ScRhO₃ (Ibca)
functional: r2SCAN
bulk modulus: 199 GPa

Ag5In2O6 (P-31m)
functional: r2SCAN
magnetic moment: 0.00 μB per atom

Zn₂V₃O₈ (R3̄m)
functional: r2SCAN+U
bulk modulus: 162 GPa

La3Sb2Se3 (P4/nmm)
functional: r2SCAN
shear modulus: 37 GPa
Young's modulus: 91 GPa

CrV₂O₅ (Cmcm), (100)-oriented surface
functional: r2SCAN
work function: 4.18 eV

zinc antimony nitride (Imm2)
functional: HSE06
calculated least direct gap: 1.00 eV
calculated band gap with spin-orbit coupling: 0.96 eV
experiment: Zn2SbN3 (alloy, P63mc): band gap = 1.55 eV (film, 4.25 K, near-band-edge photoluminescence)

Ni₂Se (P4/nmm)
functional: revTPSS
volume: 12.7 Å³ per atom

B11C3N10 (P-6m2)
functional: r2SCAN
density: 2.16 g/cm³
energy above competing phases: 44 meV/atom
cohesive energy: 6.90 eV/atom

HfTa₂C₃ (P4/nmm)
functional: r2SCAN
shear modulus: 222 GPa
Young's modulus: 535 GPa

CoGa (P2₁3)
functional: PBEsol
shear modulus: 70 GPa
Young's modulus: 185 GPa

CuInUS₃ (Cmcm)
functional: r2SCAN
remark: the magnetic order is undecided
magnetic moment: 0.00 μB per atom

La6Nb5SiO24 (P-1)
functional: r2SCAN
remark: the magnetic order is undecided
largest atomic moment: 0.39 μB
magnetisation: 0.02 T
lead of parallel spins over the best other order: 0.0 meV per magnetic atom

SrCa3Zr16C12N8 (R-3m), (01-15) surface
functional: r2SCAN
remark: on the Ca2Zr8C6N3 side of (01−15), with the saddle 0.34 eV below the gas
barrier to splitting gaseous NH3 in r2SCAN: 0.00 eV

ordered Hg₀.₂₅Zn₀.₇₅Te (P4̄3m)
functional: r2SCAN
shear modulus: 21 GPa
Young's modulus: 56 GPa

Mg5Pt6Tl (P4/nmm)
functional: r2SCAN
volume: 16.8 Å³ per atom

TlV₃O₉ (C2/c)
functional: r2SCAN
magnetic moment: 0.00 μB per atom

Ca3Al2Si3O12 (Ia-3d)
functional: r2SCAN+U, at the ground state's structure
estimated depth of Eu²⁺'s 5d level below the conduction band: 0.84 eV

VWO₅ (P4/n)
functional: r2SCAN+U+rVV10
magnetic moment: 0.00 μB per atom

CuAl₂O₃(OH) (P2₁/c)
functional: r2SCAN+D4
magnetic moment: 0.00 μB per atom

zirconium(II) fluoride (P6₃/mmc)
functional: HSE06+D3
formation energy: -2.96 eV per atom

RbKLi₂O₂ (P4/nmm)
functional: r2SCAN+rVV10
magnetic moment: 0.00 μB per atom

CuAl3PN5 (C2221), (401) surface
functional: r2SCAN+rVV10
remark: may be polar
surface energy: 2.69 J/m²

Cu₃O₂(O₂) (P1̄)
functional: r2SCAN+U+rVV10
calculated band gap: 1.04 eV

CsPb26HSe26 (Fm-3m)
functional: r2SCAN
bulk modulus: 47 GPa